{"compound": "AuCu2SiS4", "space_group": "I-42m", "method": "DFT-r2SCAN", "a-axis lattice constant [Å]": 5.422, "unit-cell edge length c [Å]": 10.09, "crystal density [g/cm3]": 5.380, "mean nearest-neighbour distance [Å]": 2.221}
{"compound": "Sr2GeO4", "space_group": "I4/mmm", "system": "+1% biaxial strain in the (001) plane", "method": "DFT-r2SCAN", "a-axis lattice constant [Å]": 3.873, "unit-cell edge length c [Å]": 12.27, "crystal density [g/cm3]": 5.628, "mean nearest-neighbour distance [Å]": 2.071, "minimum first-shell distance around Ge [Å]": 1.885, "maximum first-shell Ge–neighbour separation r_max [Å]": 1.937}
{"compound": "Mg₄SSe₂Te", "space_group": "P4̄m2", "system": "ε_[110] = +1.6%, uniaxial", "method": "DFT-r2SCAN", "a-axis lattice constant [Å]": 4.294, "unit-cell edge length c [Å]": 11.75, "crystal density [g/cm3]": 3.179, "mean nearest-neighbour distance [Å]": 2.572, "minimum first-shell distance around Se [Å]": 2.582, "maximum first-shell Se–neighbour separation r_max [Å]": 2.592}
{"compound": "SrCuAgGeS₃Se", "space_group": "P1", "method": "DFT-PBEsol", "a-axis lattice constant [Å]": 6.045, "length of lattice vector b [Å]": 6.067, "unit-cell edge length c [Å]": 6.072, "crystal density [g/cm3]": 4.965, "mean nearest-neighbour distance [Å]": 2.385}
{"compound": "InGa6P5As2", "space_group": "R3m", "system": "-2.25% uniaxial strain along [11-20]", "method": "DFT-HSE06", "a-axis lattice constant [Å]": 3.944, "unit-cell edge length c [Å]": 68.22, "crystal density [g/cm3]": 4.611, "mean nearest-neighbour distance [Å]": 2.391, "minimum first-shell distance around As [Å]": 2.416, "maximum first-shell As–neighbour separation r_max [Å]": 2.527}
{"compound": "Ge2Si", "space_group": "I41/amd", "system": "+1% biaxial strain in the (110) plane", "method": "DFT-r2SCAN", "a-axis lattice constant [Å]": 3.960, "unit-cell edge length c [Å]": 16.88, "crystal density [g/cm3]": 4.350, "mean nearest-neighbour distance [Å]": 2.415, "minimum first-shell distance around Si [Å]": 2.415, "maximum first-shell Si–neighbour separation r_max [Å]": 2.415}
{"compound": "MgHgO₂", "space_group": "R3̄m", "method": "DFT-r2SCAN", "a-axis lattice constant [Å]": 3.196, "unit-cell edge length c [Å]": 18.12, "crystal density [g/cm3]": 7.984, "mean nearest-neighbour distance [Å]": 2.025}
{"compound": "orthorhombic Sb₂S₃", "method": "rVV10", "a-axis lattice constant [Å]": 11.52, "length of lattice vector b [Å]": 3.925, "unit-cell edge length c [Å]": 11.27, "crystal density [g/cm3]": 4.428, "mean nearest-neighbour distance [Å]": 2.564, "experiment": "a = 11.284, b = 3.822, c = 11.203 Å (diffraction, on the paper's own axes), density = 4.63 g/cm³ (stibnite, calculated from X-ray cell)"}
{"compound": "CsRb₃S₂", "space_group": "P4̄m2", "method": "DFT-HSE06", "a-axis lattice constant [Å]": 5.578, "unit-cell edge length c [Å]": 7.890, "crystal density [g/cm3]": 3.067, "mean nearest-neighbour distance [Å]": 3.406}
{"compound": "AgIn₂PSe₂", "space_group": "I4̄m2", "system": "+1% biaxial strain parallel to (001)", "method": "DFT-HSE06", "a-axis lattice constant [Å]": 4.246, "unit-cell edge length c [Å]": 18.36, "crystal density [g/cm3]": 5.281, "mean nearest-neighbour distance [Å]": 2.600, "minimum first-shell distance around P [Å]": 2.564, "maximum first-shell P–neighbour separation r_max [Å]": 2.564}
{"compound": "PbCdSeTe", "space_group": "R3m", "method": "DFT-PBEsol", "a-axis lattice constant [Å]": 4.283, "unit-cell edge length c [Å]": 20.86, "crystal density [g/cm3]": 7.910, "mean nearest-neighbour distance [Å]": 2.947}
{"compound": "Hf₅Al₂", "space_group": "C2/m", "system": "at 6 GPa", "method": "DFT-r2SCAN", "a-axis lattice constant [Å]": 9.866, "length of lattice vector b [Å]": 4.015, "unit-cell edge length c [Å]": 6.841, "crystal density [g/cm3]": 11.68, "mean nearest-neighbour distance [Å]": 2.935, "average of the 12 shortest interatomic distances from the Hf site [Å]": 3.013}